compound & symmetry & system & theory & remark & result & measured \\
\hline
bare Co(0001) surface & - & surface Co atom (bonded to H and 9 Co; level with the adsorbate-free surface's top heavy atom; one of 3 alike) beside adsorbed atomic H, θ = 1.19 nm⁻² & r2SCAN+rVV10 & - & r(Co-H) 1.75 Å; min. Co-Co bond distance 2.41 Å; maximum Co–Co bond length 2.48 Å & - \\
gaseous YOF & - & name: fluorooxoyttrium & binary-encounter-Bethe (BEB) theory on Hartree-Fock orbitals with an ωB97M-V threshold & not checked against measurements; Hartree-Fock's electronic state may differ from DFT's & maximum total electron-impact ionization cross section 8.05 Å²; energy of the electron-impact ionisation cross-section maximum 84 eV & - \\
Co-doped Cu Σ5 (210)[001] symmetric tilt grain boundary (fcc) & - & 1 solute atom per 0.86 nm² & RPBE & only its sign in r2SCAN was checked against measurements & free-surface minus interface segregation energy per solute atom (Rice-Wang, negative = embrittling), with the most stable site on either fracture surface -0.14 eV & - \\
ruthenium aluminide & Pm$\bar{3}$m, No. 221 & at a constant hydrostatic tensile stress of 2 GPa & PBEsol & - & a 2.986 Å & RuAl (Pm-3m) at ambient pressure: a = 2.992 Å (quoted from Fleischer et al.) \\
In-Zn-O in the amorphous phase (In:Zn at. ratio 5:1) & - & O atom (bonded to 4 In; 2.85 Å from the defect) at an O vacancy (charge 0; the missing O was bonded to 3 In and 1 Zn; nearest metals In at 1.8 Å, Zn at 2.4 Å, In at 2.6 Å, In at 2.7 Å and In at 3.0 Å) & r2SCAN & such values missed their lab check; a learned potential made the glass; it may ionize in a larger cell & electric quadrupole coupling constant C_Q of the O-17 nucleus -0.64 MHz; electric-field-gradient (EFG) asymmetry η 0.58 & - \\
beta-silicon nitride & - & N-site As, site N 6h, charge 0, relaxed off-site As, N$_{def}$ = 1e20 cm^-3 & r2SCAN + T-matrix and Boltzmann transport & this method missed its lab check; this method makes the pure crystal's conductivity far too high & mean phonon-defect scattering rate τ⁻¹ at 2 THz from the mass perturbation V$_M$ alone 0.81 ns⁻¹; mean phonon-defect scattering rate τ⁻¹ at 3 THz from the mass perturbation V$_M$ alone 11 ns⁻¹; mean phonon-defect scattering rate τ⁻¹ at 4 THz from the mass perturbation V$_M$ alone 77 ns⁻¹; mean phonon-defect scattering rate τ⁻¹ at 6 THz from the mass perturbation V$_M$ alone 110 ns⁻¹; mean phonon-defect scattering rate τ⁻¹ at 8 THz from the mass perturbation V$_M$ alone 74 ns⁻¹; mean phonon-defect scattering rate τ⁻¹ at 12 THz from the mass perturbation V$_M$ alone 58 ns⁻¹ & - \\
non-crystalline In–Ga–Zn oxide with [In]:[Ga]:[Zn] = 2:1:2 & - & 91 O atoms, melt-quench model no. 2, without defects & r2SCAN & such values missed their lab check; a learned potential made the glass & overall mean magnitude of the ¹⁷O NMR quadrupolar coupling C_Q 3.04 MHz; average magnitude of C_Q(¹⁷O) for the 29 O atoms bonded to 3 metals 4.58 MHz; average magnitude of C_Q(¹⁷O) for the 61 O atoms bonded to 4 metals 2.34 MHz & - \\
Ta & Im-3m & interstitial N, 108-site supercell & r2SCAN & - & largest principal component of the elastic dipole tensor P 14.4 eV & - \\
non-crystalline In–Ga–Zn oxide with [In]:[Ga]:[Zn] = 1:1:4 & - & O atom (bonded to 1 Ga and 3 Zn; 3.84 Å from the defect) at an O vacancy (charge +2; the missing O was bonded to 2 In and 2 Zn; nearest metals Zn at 2.4 Å, In at 2.4 Å, In at 2.4 Å, Zn at 2.9 Å and Zn at 3.4 Å) & LAK on r2SCAN geometries & such values missed their lab check; a learned potential made the glass & electric quadrupole coupling constant C_Q of the O-17 nucleus -3.72 MHz & - \\
the gas-phase ligand exchange SiHCl3 + SiH2I2 → SiHCl2I + SiH2ClI & - & - & transition-state theory with Eckart tunneling on ωB97M-V//ωB97X-D3(BJ) & not checked against measurements & log10 k$_{HPL}$ at 100 °C (k in cm³/molecule/s) -38.4; log10 k$_{HPL}$ at 200 °C (k in cm³/molecule/s) -33.4; log10 k$_{HPL}$ at 300 °C (k in cm³/molecule/s) -30.1; log10 k$_{HPL}$ at 400 °C (k in cm³/molecule/s) -27.8 & - \\
an isolated pair of neutral Sc atoms & - & lowest electronic state found, spin-unrestricted & scalar-relativistic r2SCAN & - & 2M_S at R = 0.5 Å 0.00; 2M_S at R = 0.6 Å 0.00; 2M_S at R = 0.7 Å 0.00; 2M_S at R = 0.8 Å 2; 2M_S at R = 1 Å 4; 2M_S at R = 1.1 Å 4 & - \\
low-density amorphous InGaZnO$_4$ (5.53 g/cm³) & - & O atom (bonded to 2 In and 1 Ga; 2.80 Å from the defect) at an O vacancy holding one H (charge -1; as H on metal; the missing O was bonded to 2 In and 1 Ga; nearest metals In at 1.4 Å, In at 2.1 Å, Ga at 2.7 Å, Ga at 3.2 Å and Zn at 3.2 Å) & r2SCAN & not checked against measurements; a learned potential made the glass; it may ionize in a larger cell; metals trap two of the electrons, and in HSE06 such forms are almost never as stable as charge +1; without the cell's charged background, about 0.2 eV higher per unit of positive charge; with the core hole its sign may differ & initial-state O 1s core-level binding energy shift relative to the O average in the defect-free film -0.50 eV; O 1s binding energy shift in the initial-state approximation, relative to the same atom without the defect -0.05 eV & - \\
SiH$_2$I$_2$ surface species on NiSi(010) with Ni and Si in the outermost layer (axis lengths b < a < c) & - & - & optB88-vdW//rev-vdW-DF2 & the same calculation in rev-vdW-DF2 missed its lab check; some starts fell apart, so it may be short-lived & adsorption energy (negative values indicate binding) -1.18 eV; energy of formation from HI(g), SiH$_4$(g) and H$_2$(g) -2.55 eV & - \\
ferroelectric Pca2_1 Hf$_{0.5}$Zr$_{0.5}$O$_2$(111) film sandwiched between Ru(0001) electrodes under short-circuit conditions & - & 6 cation planes thick, ordered alloy, hcp Ru strained to fit the film, abrupt single-domain model, polarization counted from cubic fluorite, with Si in place of all the outermost cations at its top interface & TASK on r2SCAN+rVV10 geometries & not checked against measurements & average electron barrier of the two contacts, poled up minus poled down 0.25 eV & - \\
gas-phase dissociative ionization e⁻ + RhCp(PH3) → Rh(PH3)⁺ + Cp + 2 e⁻ & - & - & ωB97M-V//ωB97X-D3(BJ) & not checked against measurements; a ground state's spin is unsure & thermodynamic threshold (T = 0 K) 9.60 eV & - \\
CH3F adsorbed on Si-terminated tetragonal WSi2(112) & - & - & detailed balance with unit sticking on optB88-vdW//rev-vdW-DF2 & the same calculation in rev-vdW-DF2 missed its lab check on binding energies & desorption rate constant at 200 °C, log10(k/s⁻¹) 11.6; desorption rate constant at 300 °C, log10(k/s⁻¹) 11.9; desorption rate constant at 400 °C, log10(k/s⁻¹) 12.1 & - \\
gas-phase dissociative electron attachment e⁻ + HfCp2(OH) → HfCp(OH) + Cp⁻ & - & - & r2SCAN-D4//ωB97X-D3(BJ) & not checked against measurements & thermodynamic threshold (T = 0 K) 2.68 eV & - \\
non-crystalline In–Ga–Zn oxide with [In]:[Ga]:[Zn] = 10:1:1 & - & O atom (bonded to 4 In; 2.77 Å from the defect) at interstitial H (charge -1; as H on metal; nearest metals In at 1.8 Å, In at 2.1 Å, In at 2.8 Å, In at 2.8 Å and In at 2.8 Å) & HSE06 on r2SCAN geometries & such values missed their lab check; a learned potential made the glass; usually not the lowest form at this charge & electric quadrupole coupling constant C_Q of the O-17 nucleus -1.65 MHz & - \\
electron-attachment-induced CO loss from gas-phase NbCl$_5$(CO) giving NbCl$_5$⁻ & - & - & ωB97M-V//ωB97X-D3(BJ) & not checked against measurements; far from the other functionals & thermodynamic threshold (T = 0 K) -3.12 eV & - \\
borophosphosilicate glass with three B and two P to 14 Si (modelled as Si28B6P4O75) & - & one NO molecule, at one cell's lowest site, centred 3 Å from the nearest atom of the undisturbed glass, closest contact O to O 2.86 Å & PBE0-D3(BJ) on r2SCAN+rVV10 geometries & not checked against measurements; the glass is a bond-switching model; the search can miss sites where the gas takes an electron or reacts & E$_{sol}$ (vs. free gas, < 0 if bound) -0.27 eV & - \\
amorphous SiO2 with 4.1 Si-CH3 per nm² & - & recoil ejection of Si(CH3)2 from the surface, kick along the outward normal to the group Si(CH3)2 as a whole, which has 2 Si-O bonds to the surface and whose Si lies 2.64 Å below the highest atom, 1.45 nm² cell at 0 K, one trajectory after a recoil of 15.83 eV & r2SCAN molecular dynamics & a learned potential made the glass & Si(CH$_3$)$_2$ kinetic energy perpendicular to the surface at 7.45 fs 13.73 eV; Si(CH$_3$)$_2$ kinetic energy perpendicular to the surface at 15.94 fs 10.57 eV; Si(CH$_3$)$_2$ kinetic energy perpendicular to the surface at 24.02 fs 8.06 eV; Si(CH$_3$)$_2$ kinetic energy perpendicular to the surface at 35.1 fs 6.12 eV; Si(CH$_3$)$_2$ kinetic energy perpendicular to the surface at 46.32 fs 5.61 eV; Si(CH$_3$)$_2$ kinetic energy perpendicular to the surface at 57.96 fs 4.24 eV & - \\
neutral P atom interacting with a neutral Kr atom in vacuum & - & collision: head-on, energy: CM frame, electronic state: lowest found & scalar-relativistic r2SCAN & not checked against measurements & distance of closest approach at 1 eV 2.545 Å; distance of closest approach at 3 eV 1.996 Å; distance of closest approach at 10 eV 1.619 Å; distance of closest approach at 30 eV 1.337 Å; distance of closest approach at 100 eV 1.033 Å; distance of closest approach at 300 eV 0.750 Å & - \\
In-Ga-O in the amorphous phase (In:Ga at. ratio 1:1) & - & In atom (with a share of the trapped electrons; neighbours O at 2.16, 2.17 and 2.32 Å; nearest metal In at 2.93 Å; 1.85 Å from the defect) at an O vacancy (charge 0; the missing O was bonded to 2 In and 1 Ga; nearest metals In at 1.8 Å, In at 2.3 Å, Ga at 3.0 Å, Ga at 3.1 Å and Ga at 3.3 Å) & r2SCAN & a learned potential made the glass & excess s-electron population in the atomic sphere over that of the same atom in the absence of the defect 0.25 & - \\
amorphous Si2N2O with 1.7 NH2, 3.4 OH and 3.4 NH per nm² & - & reaction N-H* + SnCl4 → N-SnCl3* + HCl, 1.18 nm² cell & rev-vdW-DF2//r2SCAN+rVV10 & not checked against measurements; its edge-sharing tetrahedra may be unusually reactive; one patch of a glass that a learned potential made; the slab has a lower form & net reaction energy with reactants and products at infinite separation 0.21 eV & - \\
bare Ru(0001) surface & - & C atom (in C3H7Cl2Si; bonded to 2 H, C and Si) of reacted Si(nPr)Cl3 (split into C3H7Cl2Si (on Ru) and Cl (on Ru)), θ = 0.99 nm⁻² & r2SCAN ΔSCF on r2SCAN+rVV10 geometries & not checked against measurements; other products may be lower & core-level C 1s binding-energy shift (relative to C bonded to 2 H, C and Si in gaseous Si(nPr)Cl3, after adding the adsorbate-free surface's work function) -1.60 eV; initial-state part of the C 1s shift (relative to C bonded to 2 H, C and Si in gaseous Si(nPr)Cl3, after adding the adsorbate-free surface's work function) 0.32 eV; final-state (screening) part of the C 1s shift (relative to C bonded to 2 H, C and Si in gaseous Si(nPr)Cl3, after adding the adsorbate-free surface's work function) -1.92 eV & - \\
adsorbate-free Si(001)-(2×1) strained biaxially by −1.5% in the surface plane & - & reaction Al (adatom) + Si (top layer) → Al (top layer) + Si (adatom) (an adatom's exchange into the top layer), A = 2.29 nm² per surface cell & transition-state theory on RPBE//r2SCAN+rVV10 & not checked against measurements; a lower path may exist & log k (base 10, s⁻¹), 400 °C 2.4; log k (base 10, s⁻¹), 600 °C 4.9; log k (base 10, s⁻¹), 800 °C 6.4; log k (base 10, s⁻¹), 1000 °C 7.4 & - \\
clean m-HfO$_2$($\bar{1}$11) & - & C atom (bonded to 3 H and In, and to Hf of the surface) of intact adsorbed InMe3, θ = 0.76 nm⁻² & r2SCAN ΔSCF on r2SCAN+rVV10 geometries & not checked against measurements & C 1s binding energy shift with respect to C bound to 3 H and one In in gaseous trimethylindium -0.77 eV; initial-state part of the C 1s shift (relative to C bonded to 3 H and In in gaseous InMe3) 0.47 eV; final-state (screening) part of the C 1s shift (relative to C bonded to 3 H and In in gaseous InMe3) -1.24 eV & - \\
the reaction SiIOC(CH3)(CHC(CH3)(O))* → acac* + SiI* on Si-terminated IrSi(011) (axes b < a < c) & - & acac: acetylacetonate & harmonic transition-state theory on optB88-vdW//rev-vdW-DF2 & the same calculation in rev-vdW-DF2 missed its lab check on barriers; a much lower path may exist & log10(k$_f$/s⁻¹) at 200 °C 1.8; log10(k$_f$/s⁻¹) at 300 °C 4.0; log10(k$_f$/s⁻¹) at 400 °C 5.6 & - \\
4L WSe$_2$ (AbA/BcB/CbC/BaB) & - & stacking written from the bottom layer up, anion sites capitalized & rev-vdW-DF2 & not checked against measurements & E$_{VBM}$ − E$_{vac}$ (top side) -5.156 eV; vacuum-aligned CBM (top-side vacuum reference) -4.074 eV & - \\
TiI3 adspecies on the Al termination of Al3Ti(110) & - & - & rev-vdW-DF2 & - & ΔE$_{ZPE}$,ads 0.01 eV; net atoms-in-molecules (AIM) charge of the adsorbate -0.75 e; adsorption-induced work function change at a coverage of one adsorbate per 1.4 nm² 0.19 eV; harmonic ν$_{max}$ of the adsorbate 221 cm^-1 & - \\
gaseous AlH2(OSiMe3) & - & name: dihydrido(trimethylsiloxo)aluminium & ωB97X-D3(BJ) & - & r(Al-H) (center to ligand) 1.580 Å; r(Al-O) 1.682 Å; H-Al-H bond angle 123 degrees; smallest angle subtended at aluminum by its hydrogen and oxygen neighbours 118 degrees; θ$_{max}$(H–Al–O) 119 degrees & - \\
neutral Br atom interacting with a neutral Cd atom in vacuum & - & positive sign corresponds to δ+ on Cd, lowest electronic state obtained & scalar-relativistic r2SCAN & - & permanent dipole moment (PDM) at R = 0.3 Å 5.18 D; permanent dipole moment (PDM) at R = 0.35 Å -0.43 D; permanent dipole moment (PDM) at R = 0.4 Å -3.29 D; permanent dipole moment (PDM) at R = 0.45 Å -0.71 D; permanent dipole moment (PDM) at R = 0.5 Å -1.24 D; permanent dipole moment (PDM) at R = 0.6 Å 1.09 D & - \\